Computed values

## Ta₅NbN₆ [P6̄2m, No. 189], (101̄0) facet, 13.5 Å film
r²SCAN results
mean nearest-neighbour distance: 2.044 Å
slab thickness between the outermost nuclei: 12.73 Å
minimum nearest-neighbour distance: 1.934 Å

## scheelite-type zirconium orthogermanate, (001) facet, 10.5 Å film
GGA-PBE results
remark: doubtful: it includes the strain energy of another functional's geometry
surface energy σ: 0.80 J/m^2

## scandium sesquisulfide [C2/m, No. 12]
GGA-PBEsol results
average volume per atom: 20.5 Å³ per atom

## TiTaAl₄ [Amm2, No. 38], substitutional zirconium on the titanium site (Zr_Ti), 25% Zr
GGA-PBEsol results
density of electronic states g(E) within roughly 0.4 eV on either side of the Fermi level: 0.424 states/eV per atom

## Ge2Si [C2/m], neutral Ge vacancy (next to 3 Ge and 1 Si), under +0.5% of biaxial strain in the (001) plane ({311} on the underlying cubic axes), 36-atom cell
rSCAN results
remark: doubtful
total spin magnetic moment of the cell: 0.250 μ_B
largest on-site spin moment: 0.074 μ_B

## calcium difluoride [Pnma, No. 62]
vdW-DF-C09 results
average volume per atom: 12.2 Å³ per atom
experiment: CaF2 (Fm-3m): volume = 13.59 Å³/atom (298 K, diffraction)

## Mg₃NiC₄ [Immm, No. 71], (010) facet, 4.3 Å film
GGA-PBEsol results
conduction band minimum below the vacuum level: 3.34 eV

## Zn₂SeTe [R3m, No. 160], (112̄0) facet, 8.3 Å film
GGA-PBEsol results
surface energy σ: 0.31 J/m^2

## BaSrO₂ [R3̄m, No. 166], (112̄0) facet, 3.8 Å film
PET-OMat-S+D3(BJ) (machine-learned potential) results
surface energy σ: 0.81 J/m^2

## GeSiO₄ [Cmmm, No. 65], (010) facet, 9.2 Å film
PBE+D3(BJ) results
remark: doubtful: it includes the strain energy of another functional's geometry
surface energy σ: 1.42 J/m^2

## WVS₄ [P6̄m2, No. 187], substitutional phosphorus on the sulfur site (P_S) (next to 3 V), 25% P
LDA results
density of electronic states g(E) within roughly 0.4 eV on either side of the Fermi level: 0.567 states/eV per atom
total spin magnetic moment of the cell: 0.000 μ_B
largest on-site spin moment: 0.000 μ_B

## PtSe2O5 [C2/c]
LDA results
CBM effective mass: 1.58 m_0

## InBi [P4/nmm], (100) surface, 9.9 Å film
GGA-PBE results
mean nearest-neighbour distance: 3.140 Å
slab thickness between the outermost nuclei: 7.316 Å
minimum nearest-neighbour distance: 3.123 Å

## Mn₂CoAuAl₄ [Pmmm, No. 47]
GGA-PBE results
magnetization M: 0.56 Bohr magnetons per atom

## CdSn3O4, Al substituting for Sn (site 1 of 2) in a sheet, 8.33% Al
GGA-PBEsol results
remark: doubtful
WF: 3.73 eV

## MgZnSe₂ [P3m1, No. 156], (112̄0) facet, 4.1 Å film
AM05 results
surface energy σ: 0.34 J/m^2

## WMoAl10 [P312], Zn substituting for Al (site 2 of 5), 1 in 30
GGA-PBE results
substitution energy E_sub: 0.55 eV

## ZnI2O6 [P3], sheet, 1 layer
SevenNet-l3i5+D3(BJ) (machine-learned potential) results
E_form: -0.58 eV per atom

## calcium zirconium sulfide [Pnma, No. 62], substitutional selenium on the sulfur site (Se_S) (next to 2 Zr), 1 in 24
GGA-PBEsol results
substitution energy E_sub: 0.48 eV

## Cd₂SeTe [P3m1, No. 156]
GGA-PBE results
calculated E_LUMO − E_HOMO: 0.098 eV

## zirconium(IV) telluride [P3̄m1, No. 164], 2D form, 1 layer
LDA results
WF: 5.11 eV

## Al₃P₂As [I4̄m2, No. 119], substitutional germanium on the aluminum site (Ge_Al) (next to 4 P), 1 in 15
LDA results
calculated widest DOS gap near the Fermi level EF: 1.319 eV
calculated E_LUMO − E_HOMO: 0.000 eV

## InAl₃As₂Sb₂ [Pmm2, No. 25]
r²SCAN results
average volume per atom: 27.4 Å³ per atom

## MgZnO₂ [Pmc2₁, No. 26], (010) facet, 16.8 Å film
r²SCAN results
remark: doubtful: it includes the strain energy of another functional's geometry
surface energy σ: 1.42 J/m^2

## MgZn₄S₅ [I4̄, No. 82], (100) facet, 17.1 Å film
r2SCAN+rVV10 results
remark: doubtful: it includes the strain energy of another functional's geometry
surface energy σ: 1.17 J/m^2

## MgZn₃O₄ [Cmc2₁, No. 36]
GGA-PBEsol results
hole conductivity effective mass (directional harmonic mean): 0.725 m_0

## indium(II) selenide [R3m, No. 160]
PBE+D3(BJ) results
lattice parameter a: 4.025 Å
cell length c: 24.82 Å
density: 5.543 g/cm3
mean nearest-neighbour distance: 2.655 Å
mean interlayer d-spacing: 8.274 Å
experiment: a = 4.015 Å (rhombohedral), density = 5.53 g/cm³ (rhombohedral)

## Ge2BiSbTe2Se3 [Cm]
GGA-PBEsol results
E_form: -0.17 eV per atom

## Zn₂GaAlIn₂O₈ [C2/m, No. 12]
MACE-MPA-0+D3(BJ) (machine-learned potential) results
E_form: -2.02 eV per atom

## zinc-blende SiGe
PET-OMat-S (machine-learned potential) results
average volume per atom: 21.9 Å³ per atom

## Sn2GeSi [R3m], (11-20) surface, 4.3 Å film, hydrogen-capped
GGA-PBE results
nucleus-to-nucleus film thickness excluding hydrogen atoms: 2.124 Å
smallest separation between two non-hydrogen atoms: 2.405 Å

## C-type lutetium disilicate, (110) facet, 5.3 Å film
GGA-PBE results
ionisation energy: 6.41 eV